DFT results

- La₂Mg₅Si₃ (lanthanum magnesium silicide) (P4mm, No. 99): BEEF-vdW volume 22.8 Å^3/atom
- IrF4 (Fdd2), -1% biaxial strain in the (100) plane: MACE-MPA-0 (machine-learned potential) (remark: doubtful: it relaxed to a cell whose proportions differ from the given one's by over 8%) volume 14.1 Å^3/atom
- wurtzite-derived beryllium silicon nitride: DFT-HSE06 volume 8.3 Å^3/atom; vs measured: volume = 8.36 Å³/atom (diffraction)
- NbMnC (P-62m): TM volume 10.4 Å^3/atom
- SrCaZr₃O₈ (strontium calcium zirconium oxide) (Cm, No. 8): DFT-HSE06 volume 14.8 Å^3/atom
- BaSrAgAs (barium strontium silver arsenide) (F-43m, No. 216): AM05 volume 29.6 Å^3/atom
- Mg₂CdZnS₄ (magnesium cadmium zinc sulfide) (P3m1, No. 156), -1.2% (0001) biaxial strain: DFT-HSE06 volume 22.3 Å^3/atom
- La₂PdPtGe₂N₂ (P-4m2, No. 115): DFT-r2SCAN volume 17.6 Å^3/atom
- ScBi3Sb2S9 (P3m1): r²SCAN+D3(BJ) volume 24.6 Å^3/atom
- NOClF4 (I4cm), at 1 GPa: PET-OMAD-S+D3(BJ) (machine-learned potential) volume 13.4 Å^3/atom
- NbRuN (niobium ruthenium nitride) (P4/nmm, No. 129): DFT-r2SCAN volume 12.0 Å^3/atom
- In₆GaP₂Sb₅ (R3m, No. 160): PET-OMat-S (machine-learned potential) volume 32.8 Å^3/atom